DFT results

Compound & Space group & Case & experiment & Theory & Remark & Result \\
\hline
lithium hexafluoromanganate(IV) & P-3m1 & -2% biaxial strain in the (0001) plane & unstrained Li2MnF6 (P-3m1): a = 8.42, c = 4.59 Å (diffraction) & PBEsol & - & lattice parameter along the a axis 8.326 Å; c lattice constant 4.437 Å; mass density 3.418 g/cm3; average nearest-neighbor distance 1.845 Å; d_min(Li–first shell) 1.954 Å; longest Li bond length in the first coordination shell 2.052 Å \\
SbF4I & P4/nmm & - & - & PBE+D3(BJ) & - & volume 20 Å³ per atom \\
ZrTi4N5 & R-3m & +2% uniaxial strain along [0001] & - & PET-OMat-S (machine-learned potential) & - & volume 10 Å³ per atom \\
ordered Ge0.25Si0.75 & P-4m2 & -1.5% biaxial strain in the (001) plane & Ge0.25Si0.75 (diamond-type random alloy, Fd-3m): highest zone-centre phonon = 502 cm⁻¹ (film, 300 K, Raman scattering) & Tersoff (force field) & without LO-TO splitting & highest Γ-point phonon frequency 529 cm⁻¹ \\
Ba2YCu5S6 & C2/m & - & - & MACE-MPA-0 (machine-learned potential) & - & volume 21 Å³ per atom \\
ordered W0.5Mo0.5N & P-3m1 & +1.5% uniaxial strain along [1-100] & - & PBEsol & - & calculated band-gap energy 0.0 eV \\
Sn3S5Se & P3m1 & - & - & LDA & - & average electron effective mass 0.34 m_e \\
Ta3SbO10 & Pm & +1.6% uniaxial strain along [100], other dimensions held & - & PBEsol & - & average nearest-neighbor distance 1.880 Å; d_min(O–first shell) 1.823 Å; longest O bond length in the first coordination shell 2.039 Å \\
Al2NP & P3m1 & - & - & PBE & - & mass density 2.691 g/cm3; average nearest-neighbor distance 2.037 Å; lattice parameter along the a axis 3.487 Å; c lattice constant 5.800 Å; average distance from the Al site to its first coordination shell 2.099 Å \\
YNa2Te2F & Cmmm & - & - & PBEsol & - & calculated band-gap energy 0.8 eV \\
TiSi3O8 & I-42d & I212121 order & - & r²SCAN+D3(BJ)-ATM & - & formation energy from the elements -3.0 eV/atom \\
AlB2-type tantalum diboride & P6/mmm & - & formation enthalpy = -194.7 kJ/mol (298 K, calorimetry) & RPBE & doubtful: it includes the strain energy of another functional's geometry & formation energy from the elements -0.6 eV/atom \\
Co7Fe & Cmm2 & - & - & PBE & - & formation energy from the elements 0.0 eV/atom \\
Cu5Ni2 & R-3m & - & - & MEAM (force field) & - & B_0 154 GPa \\
ordered ZnSn0.5Ge0.5O3 & R3 & - & - & MACE-MPA-0+D3(BJ) (machine-learned potential) & - & formation energy from the elements -1.7 eV/atom \\
ThIr2 & Fd-3m & - & volume = 18.73 Å³/atom (diffraction) & r2SCAN & - & volume 19 Å³ per atom \\